With r2SCAN+D4, we obtain for PtAs2 [Pa-3] a bulk modulus of 158 GPa. In the lab, it shows a bulk modulus of 224 GPa (cubic pyrite, powder, synchrotron X-ray diffraction in diamond anvil cell).
With HSE06+D3, we obtain for L10 FePt [P4/mmm] an a-axis lattice constant of 2.713 Å and a cell length c of 3.700 Å. Measurements on FePt (P4/mmm) find a = 2.722, c = 3.7 Å (diffraction).
With SCAN, we obtain for Tl2Cu2SnS4 [Ibam] a calculated VBM–CBM gap of 0.29 eV. In the lab, Tl2Cu2SnS4 (Ibam) shows a band gap of 1.4 eV (powder).
Calculations on zinc blende gallium(III) antimonide with SCAN yield an a-axis lattice constant of 6.119 Å. In experiments on it, a = 6.09 Å (single crystal, 300 K).
With optB86b-vdW, we obtain for monoclinic RbAuCl$_4$ (rubidium tetrachloroaurate(III)) [No. 15] a volume per atom of 28.4 Å^3/atom. Experimentally, it has a volume of 29.33 Å³/atom (diffraction).
Calculations on scandium orthoaluminate perovskite [No. 62] with rVV10 yield a C33 of 376 GPa, a C44 of 113 GPa and a C66 of 148 GPa.
Calculations on Fe2B2O5 [P-1] with r2SCAN+D4 yield a volume per atom of 9.9 Å^3/atom.
Calculations on tetragonal Cu$_2$ZnGeSe$_4$ (CZGSe) [No. 82] with PBE+D3 yield an E$_{form}$ of -0.31 eV atom⁻¹.
With DFT (PBEsol), we obtain for rock salt rubidium fluoride [No. 225] (r2SCAN-optimized structure) (remark: on the structure from r²SCAN) an electronic dielectric constant of 2.13. Experimentally, RbF (Fm-3m) has an electronic permittivity of 1.96 (square of refractive index).
With r2SCANh, we obtain for beryllonite (sodium beryllium phosphate) [No. 14] (remark: of the electrons alone, at long wavelengths) an index of refraction of 1.55 and a refractive index anisotropy (Δn) of 0.00955. As measured, NaBePO4 (P21/c) has a refractive index of 1.558 (beryllonite, at 589 nm, monoclinic mineral) and a size of the birefringence of 0.009 (beryllonite, single crystal, at 589 nm).
With r2SCAN+rVV10, we obtain for ordered scheelite-type bismuth iron molybdate an E$_{form}$ of -1.83 eV atom⁻¹.
Calculations on hexagonal rhenium diboride [No. 194] with vdW-DF3-opt2 yield a bulk modulus of 345 GPa. Experimentally, it has a bulk modulus of 360 GPa (hexagonal ReB2, synchrotron powder XRD in diamond anvil cell).